DFT results

Zn3In intermetallic [P6_3/mmc] was studied in r²SCAN, where its volume equals 17.7 Å³/atom. Within MACE-MPA-0+D3(BJ) (machine-learned potential), the hafnium titanium tin carbide Hf2TiSnC4 [P3m1] is found to have a volume of 14.7 Å³/atom. Within HSE12s, Al2Cu [Pmmm] (remark: doubtful: it relaxed to a cell whose proportions differ from the given one's by over 8%) is found to have a volume of 14.7 Å³/atom. In the lab, Al2Cu (I4/mcm) shows a volume of 14.96 Å³/atom (diffraction). the lutetium scandium niobium oxide LuScNb2O8 [Cm] was studied in MACE-MPA-0 (machine-learned potential), where its volume equals 14.8 Å³/atom. LaAuZn3 intermetallic [I4mm] was studied in r²SCAN, where its volume equals 20.1 Å³/atom. the rubidium sodium hydride RbNa5H6 [P-62m] was studied in PBEsol, where its volume equals 16.0 Å³/atom. HgK2GeSe4 [I-42m] was studied in HSE06, where its volume equals 28.6 Å³/atom. AlGa2PAs2 [P3m1] (at a pressure of 8 GPa) was studied in HSE06, where its volume equals 20.2 Å³/atom.